[hybrid DFT (HSE06)] wurtzite AlSb (P63mc, no. 186), -2.25% biaxial (0001) strain at constant perpendicular cell length: calculated E_gap = 1.57 eV [experiment: unstrained AlSb (phase not stated): band gap = 1.6 eV (indirect, conduction minimum near X)]
[rev-vdW-DF2] ZnF2 (R-3m, no. 166): volume per atom = 12.0 Å³/atom [experiment: ZnF2 (P42/mnm): volume = 11.56 Å³/atom (diffraction)]
[DFT-PBEsol] InAl2P2Sb (I-4m2, no. 119) (remark: doubtful): average ε∞ = 10.68, average lattice thermal conductivity at room temperature = 23.75 W/mK, phonon thermal conductivity κph in the plane normal to c at room temperature = 27.67 W/mK, κl,avg (300 K, no isotope scattering) = 24.00 W/mK, polarization-averaged long-wavelength refractive index = 3.268
[DFT-PBEsol] Ta2WIr (Fm-3m, no. 225): volume per atom = 16.1 Å³/atom
[SCAN] Ru3ZnGa2 (P4/mmm, no. 123): DOS within ~0.2 eV of EF = 1.023 states/eV per atom
[mBEEF] VFe3Se4 (P-43m) (remark: doubtful): magnetic moment = 1.12 μ_B/atom
[MACE-MPA-0 (machine-learned potential)] CoAuAgIn2 (P3m1): C44 = 28.01 GPa, Poisson's ratio from the Hill-averaged bulk and shear moduli = 0.352, isotropic aggregate VP = 3.337 km/s, polycrystalline shear wave velocity = 1.593 km/s, elastic-constant Debye temperature TD = 197.3 K
[hybrid DFT (HSE06)] RbO3Cl (R3m, no. 160), at the lattice parameters of CsO3Cl: calculated minimum direct band gap = 7.356 eV
[DFT (r2SCAN)] NiCuIn (Imma): volume per atom = 16.4 Å³/atom
[DFT (r2SCAN)] ordered Ga0.4Al0.6As (R3m, no. 160), at 4 GPa: lattice constant a = 3.948 Å, cell parameter along the c axis = 48.34 Å, theoretical density = 4.542 g/cm³, average nearest-neighbor distance = 2.416 Å, mean As-site bond distance (CN = 4) = 2.418 Å
[PET-OMAD-S (machine-learned potential)] SrBePH (P3m1, no. 156): volume per atom = 14.7 Å³/atom
[DFT (r2SCAN)] LaAg2Zn (R-3m, no. 166): theoretical density = 7.707 g/cm³, average nearest-neighbor distance = 2.833 Å, lattice constant a = 4.620 Å, cell parameter along the c axis = 14.69 Å, mean La-site bond distance (CN = 14) = 3.373 Å
[r2SCAN+D3(BJ)-ATM+SOC] PtCu3 (Cmmm, no. 65): formation energy per atom = -0.11 eV per atom [experiment: PtCu3 (Pm-3m): formation enthalpy = -43.19 kJ/mol (powder, direct synthesis calorimetry)]
[hybrid DFT (HSE06)] BaCu4As2 (Cmmm, no. 65), +2.4% equibiaxial strain in (100) (remark: doubtful): strain energy per atom = 9.345 meV/atom
[r2SCAN+SOC] L12 CoPt3, +3% equibiaxial strain in (001) (remark: doubtful: the run may have ended in a false, metastable or unconverged electronic or spin state): magnetic moment = 0.82 μ_B/atom [experiment: unstrained Co0.25Pt0.75 (Pm-3m): saturation moment per atom = 0.7 μB]
[r2SCAN+D4] In5Al3P4Sb4 (R3m): calculated E_gap = 0.00 eV
[DFT (r2SCAN)] TaRu3 (P63/mmc, no. 194) (remark: without LO-TO splitting): highest optical phonon frequency at Γ = 232 cm-1
[WC] YIn2S3 (P-3m1, no. 164): volume per atom = 23.9 Å³/atom
[r2SCAN+D3(BJ)] 2H-SnS2, at 1.5 GPa: lattice constant a = 3.639 Å, cell parameter along the c axis = 5.739 Å, theoretical density = 4.612 g/cm³, average nearest-neighbor distance = 2.559 Å, shortest Sn–neighbor distance in the first coordination shell = 2.559 Å, first-shell Sn bond distance (max.) = 2.559 Å [experiment: SnS2 (1T layered, P-3m1) at ambient pressure: a = 3.65, c = 5.9 Å; SnS2 (berndtite, P-3m1) at ambient pressure: density = 4.5 g/cm³ (synthetic)]
[BEEF-vdW] BaZnIn (C2/m, no. 12): volume per atom = 31.2 Å³/atom
[DFT (LDA)] BSi2P (I-42d, no. 122): formation energy per atom = -0.18 eV per atom
[DFT (r2SCAN)] Sr2HfSnO6 (C2/m): CBM effective mass = 0.40 m₀
[PBEsol+DMFT] L12 Fe3Pt (Pm-3m), +2.4% biaxial strain in the (110) plane: largest long-lived d-shell local moment in the paramagnetic state = 2.367 μ_B, largest instantaneous d-shell magnetic moment = 2.689 μ_B
[DFT (r2SCAN)] ZrIr2In (P4/mmm, no. 123): ρλ product along [001] = 6.694 10⁻¹⁶ Ω m²